Simulation summary

PBE+D3(BJ) predicts that Hf2ZrTiS8 (P2/m) has a volume of 20.9 Å^3/atom.
GGA-PBEsol gives Ga2NAs (R3m) a volume of 16.7 Å^3/atom.
rigid-ion Morse (force field) predicts that Sr2ZrTiO6 (I4/m) has a volume of 13.1 Å^3/atom.
PET-OMAD-S (machine-learned potential) gives Ga2Al2Sb3P (P3m1) a volume of 26.4 Å^3/atom.
rSCAN gives B1 aluminium phosphide a volume of 16.0 Å^3/atom.
Experimentally, Te (P3121) has a volume of 33.77 Å³/atom (diffraction). MACE-MPA-0+D3(BJ) (machine-learned potential) gives trigonal tellurium (P3121) (remark: doubtful: it relaxed to a cell whose proportions differ from the given one's by over 8%) a volume of 30.8 Å^3/atom.
GGA-PBE predicts that Sr2RuPbO6 (C2/m) has a volume of 13.7 Å^3/atom.
PBE+D3(BJ) gives InSb3Te6 (Cm) a volume of 31.0 Å^3/atom.
GGA-PBEsol predicts that SnPb3Se4 (Pm-3m) has a volume of 27.9 Å^3/atom.
Experimentally, PdSn4 (Ccce) has a volume of 23.55 Å³/atom (diffraction). GGA-PBE predicts that PdSn4 (Ccce) has a volume of 25.0 Å^3/atom.
GGA-PBEsol predicts that VTaO4 (I41md) has a volume of 10.9 Å^3/atom.
Experimentally, LaP (Fm-3m) has a volume of 27.18 Å³/atom (diffraction). GGA-PBEsol gives rock-salt lanthanum phosphide a volume of 26.7 Å^3/atom.
In experiments on NbC (Fm-3m), the volume is 11.16 Å³/atom (diffraction). PET-MAD-S 1.6 (machine-learned potential) gives NbC (niobium monocarbide) (P-6m2) a volume of 11.7 Å^3/atom.
PET-MAD-S 1.6 (machine-learned potential) gives NaLiAg2Cl4 (Pmm2) a volume of 20.7 Å^3/atom.
In experiments on AgInTe2 (I-42d), the volume is 33.02 Å³/atom (diffraction). MACE-MPA-0 (machine-learned potential) gives AgInTe2 (silver indium telluride) (R-3m) a volume of 27.9 Å^3/atom.
As measured, Si (Fd-3m) has a volume of 20.02 Å³/atom (diffraction). GGA-PBE gives c-silicon a volume of 20.5 Å^3/atom.
GGA-PBEsol predicts that SnSi2Ge3 (P1) has a volume of 23.6 Å^3/atom.
r²SCAN predicts that AlIn3 (I4/mmm) has a volume of 24.0 Å^3/atom.
In experiments on NiAs (P63/mmc), the volume is 14.07 Å³/atom (diffraction). DFT-LDA predicts that nickeline (NiAs) (P63/mmc) has a volume of 13.5 Å^3/atom.
Measurements on BaCl2 (Fm-3m) find a volume of 32.95 Å³/atom (diffraction). MACE-MPA-0 (machine-learned potential) gives BaCl2 (P-62m) a volume of 30.4 Å^3/atom.
GGA-PBE gives HfSnO4 (P2/c) a volume of 14.3 Å^3/atom.
r²SCAN gives BaSrMgWO6 (F-43m) a volume of 12.9 Å^3/atom.
GGA-PBE predicts that Pb4SSe3 (C2/m) has a volume of 29.8 Å^3/atom.
GGA-PBEsol predicts that ZrTaNbVC4 (R3m) has a volume of 10.8 Å^3/atom.